Compound, Space group, Functional, Result, experiment
zircon-type scandium orthovanadate, -, hybrid DFT (HSE06), calculated E_gap 4.16 eV, "optical gap 3.49 eV (77 K, lowest band of the luminescence excitation spectrum)"
Pt3Cu4, R-3, DFT (r2SCAN), cell volume per atom 13.1 Å³/atom, -